Simulation summary

tetragonal spinel V2ZnO4 by HSE06 → density of states within about 0.4 eV of the Fermi level 0.001 states/eV per atom, largest spin moment on one atom 1.620 μB; vs measured: ordered moment = 0.65 μB (for V, 1.8 K, neutron powder diffraction)
SnGe7 (Pm), neutral Ge vacancy (site 11 of 14), 32-atom cell by LDA → density of states within about 0.4 eV of the Fermi level 0.186 states/eV per atom
TiCr2 (Fd-3m), In substituting for Ti, 1 in 8 by LAK → density of states within about 0.4 eV of the Fermi level 0.690 states/eV per atom
Sn3InAu4Sr2 (#21) by mBEEF → density of states within about 0.4 eV of the Fermi level 0.392 states/eV per atom
Rh8AgW3 (#1), dopants on nearby sites by r²SCAN+SOC → density of states within about 0.4 eV of the Fermi level 0.683 states/eV per atom
V2TaTiGe2 (#99), substitutional Zr on the Ta site (Zr_Ta), 1-in-4 replacement by HSE06 → density of states within about 0.4 eV of the Fermi level 0.328 states/eV per atom
CuNi4Sc (#216), neutral Sc monovacancy (VSc), 24-atom supercell by PBEsol → density of states within about 0.4 eV of the Fermi level 1.040 states/eV per atom
SnY4PTe2 (#10), substitutional S on the Te site (STe) (site 1 of 2), 1-in-8 replacement by rMS-RPBEl → density of states within about 0.4 eV of the Fermi level 0.294 states/eV per atom
Ga4Al4Ti4Cd3Li (#42) by r²SCAN+SOC → density of states within about 0.4 eV of the Fermi level 0.347 states/eV per atom
Sn3Zr5Si (#193), substitutional Sb on the Sn site (SbSn), 1-in-12 replacement by r2SCAN → density of states within about 0.4 eV of the Fermi level 0.524 states/eV per atom
Ir4La2GeAs3 (#115), neutral La monovacancy (VLa), 30-atom supercell by r²SCAN+SOC → density of states within about 0.4 eV of the Fermi level 0.509 states/eV per atom
Ni2PO5 (Fddd), neutral H interstitial, 32-atom cell by PBEsol → density of states within about 0.4 eV of the Fermi level 0.222 states/eV per atom, spin polarisation near the Fermi level 4.50 %, net spin moment of the cell 0.446 μB, largest spin moment on one atom 1.352 μB